Computed values

Compound	Symmetry	System	Functional	Result	observed
CuAu-ordered CuInS2	P-4m2	-0.5% uniaxial strain along [110]	PET-OMat-S (machine-learned potential)	volume 21.7 Å³/atom	unstrained CuInS2 (I-42d): volume 21.22 Å³/atom (diffraction)
D03 Mn$_{3}$Si	-	(001) biaxial strain, ε = +1%	MACE-MPA-0 (machine-learned potential)	energy relative to the unstrained cell 1.419 meV/atom; mean in-plane stress, positive in tension 2.082 GPa	-
tetragonal Sr$_{2}$PtAuGa$_{12}$	I4/mmm	(100) biaxial strain, ε = +1%	HSE06	density of states within about 0.4 eV of the Fermi level 0.240 states/eV per atom; energy relative to the unstrained cell 1.521 meV/atom; mean in-plane stress, positive in tension 1.160 GPa	-
trigonal CsPO$_{2}$	P3$_{1}$21	-	PBEsol	calculated band gap 2.78 eV	-
rhombohedral CrNiF$_{6}$	R$\bar{3}$	(0001) biaxial strain, ε = -1%	HSE06	net moment 0.00 μB/atom	-
monoclinic Sc$_{4}$AsSb$_{2}$Bi	P2/m	under an applied pressure of 0.5 GPa	PBEsol	calculated band gap 0.00 eV	-
rock-salt BaS	-	-	PBEsol	calculated smallest direct gap 2.099 eV	smallest direct gap 3.94 eV (NaCl type, single crystal, 2 K, direct gap at X point)
GeTe2	I4/mcm	-	MACE-MPA-0 (machine-learned potential)	volume 27.8 Å³/atom	-